HSE12 gives SrCaAuAl in Amm2 (in the unit cell of SrCaAuZn) an average DOS within approximately ±0.2 eV of the Fermi level of 0.630 states/eV per atom and an average Fermi velocity of 5.374 10⁵ m/s. LDA gives MnFe2ZnN in P4/mmm (+2% equibiaxial strain in (110)) an average DOS within approximately ±0.2 eV of the Fermi level of 1.058 states/eV per atom, a near-EF spin polarization of -22.54 % and a maximum local spin moment of 2.542 μB. r²SCAN predicts that CuCdAs in P63mc (in the unit cell of CuZnAs) has an average DOS within approximately ±0.2 eV of the Fermi level of 0.055 states/eV per atom. rev-vdW-DF2 gives Nb2SnS2Se4 in P3m1 an average DOS within approximately ±0.2 eV of the Fermi level of 0.520 states/eV per atom. r²SCAN predicts that Rh3CoGa2 in P-3m1 has an average DOS within approximately ±0.2 eV of the Fermi level of 0.352 states/eV per atom, a near-EF spin polarization of -20.29 % and a maximum local spin moment of 2.099 μB. HSEsol predicts that Fe2Co3Si in P-3m1 has an average DOS within approximately ±0.2 eV of the Fermi level of 0.111 states/eV per atom, a near-EF spin polarization of 100 %, a Hill-averaged shear modulus GH of 130.2 GPa, an isotropic Young's modulus in the Voigt–Reuss–Hill (VRH) scheme of 327.7 GPa, a C11 of 419.7 GPa and a C12 of 137.3 GPa. HSE06 predicts that L12 Fe3Pt in Pm-3m (-1.2% equibiaxial strain in (110)) has an average DOS within approximately ±0.2 eV of the Fermi level of 0.310 states/eV per atom, a near-EF spin polarization of -38.02 % and a maximum local spin moment of 3.347 μB. When unstrained Fe3Pt (Pm-3m) is measured, the ordered moment is 2.7 μB (for Fe). r²SCAN gives CaZrIr2 in P4/mmm (-3% biaxial strain in the (001) plane) an average DOS within approximately ±0.2 eV of the Fermi level of 0.329 states/eV per atom, an elastic strain energy of 26.56 meV atom⁻¹ and an average in-plane stress (σxx + σyy)/2 (tensile > 0) of -7.422 GPa.